{"compound": "InBSb2", "space_group": "R3m, no. 160", "method": "PET-OMat-S (machine-learned potential)", "bulk elastic modulus [GPa]": 46}
{"compound": "Ti4Au3", "space_group": "I4/mmm, no. 139", "method": "MACE-MPA-0 (machine-learned potential)", "bulk elastic modulus [GPa]": 146}
{"compound": "TaTi3", "space_group": "I4/mmm, no. 139", "method": "EAM (force field)", "bulk elastic modulus [GPa]": 109}
{"compound": "InGa2AuP4", "space_group": "P-42m", "method": "PET-OMat-S (machine-learned potential)", "bulk elastic modulus [GPa]": 71}
{"compound": "Co3Ni", "space_group": "P4/mmm, no. 123", "method": "PET-OMat-S (machine-learned potential)", "bulk elastic modulus [GPa]": 172}
{"compound": "PbCd2SnTe4", "space_group": "Pmmm, no. 47", "method": "SevenNet-l3i5 (machine-learned potential)", "bulk elastic modulus [GPa]": 43}
{"compound": "V3C2", "space_group": "Cmcm, no. 63", "method": "DFT-PBEsol", "bulk elastic modulus [GPa]": 295}
{"compound": "Sr3PbH2", "space_group": "Cmcm, no. 63", "method": "DFT-HSE06", "bulk elastic modulus [GPa]": 28}
{"compound": "Zr3Nb5Si8", "space_group": "Pm, no. 6", "method": "PET-MAD-S 1.6 (machine-learned potential)", "bulk elastic modulus [GPa]": 167}
{"compound": "Y2S2Se", "space_group": "R-3m, no. 166", "system": "using the Bi2S2Se cell parameters", "method": "r2SCAN+D3(BJ)", "bulk elastic modulus [GPa]": 25}
{"compound": "AlScGe2O7", "space_group": "C2, no. 5", "method": "DFT-r2SCAN", "bulk elastic modulus [GPa]": 164}
{"compound": "Ca2CrP3", "space_group": "P-1, no. 2", "method": "DFT-PBEsol", "bulk elastic modulus [GPa]": 52}
{"compound": "Ru2NiGeSi2", "space_group": "P4/mmm, no. 123", "method": "SevenNet-l3i5 (machine-learned potential)", "bulk elastic modulus [GPa]": 210}
{"compound": "Zr3Au2", "space_group": "I4/mmm, no. 139", "method": "DFT-r2SCAN", "bulk elastic modulus [GPa]": 118}
{"compound": "Rb2TlBr3", "space_group": "Immm, no. 71", "system": "using the K2TlBr3 cell parameters", "method": "PET-OMat-S (machine-learned potential)", "bulk elastic modulus [GPa]": 20}
{"compound": "LiN3", "space_group": "R-3m, no. 166", "experiment": "LiN3 (C2/m): bulk modulus = 19.1 GPa (equation of state)", "method": "MACE-MPA-0 (machine-learned potential)", "remark": "doubtful: the cell is unstable against strain in DFT", "bulk elastic modulus [GPa]": 34}
{"compound": "KAgO2", "space_group": "C2/m", "method": "vdW-DF2", "bulk elastic modulus [GPa]": 42}
{"compound": "Te2SbAsCl2", "space_group": "Cm, no. 8", "method": "rVV10", "bulk elastic modulus [GPa]": 30}
{"compound": "Y3PdNiCuIn3", "space_group": "P-6, no. 174", "method": "DFT-r2SCAN", "bulk elastic modulus [GPa]": 90}
{"compound": "B1 UAs", "experiment": "bulk modulus = 98 GPa (high-pressure X-ray diffraction)", "method": "DFT (LDA)", "bulk elastic modulus [GPa]": 109}
{"compound": "Ba4Ga", "space_group": "I4/m, no. 87", "method": "DFT-r2SCAN", "bulk elastic modulus [GPa]": 11}
{"compound": "Zn9Ni2Au", "space_group": "P4/mmm, no. 123", "method": "MACE-MPA-0 (machine-learned potential)", "bulk elastic modulus [GPa]": 103}
{"compound": "TiNbNiSi3", "space_group": "Amm2", "method": "MACE-MPA-0 (machine-learned potential)", "bulk elastic modulus [GPa]": 161}
{"compound": "La2Cu4P3", "space_group": "I-4m2", "method": "DFT-PBEsol", "bulk elastic modulus [GPa]": 106}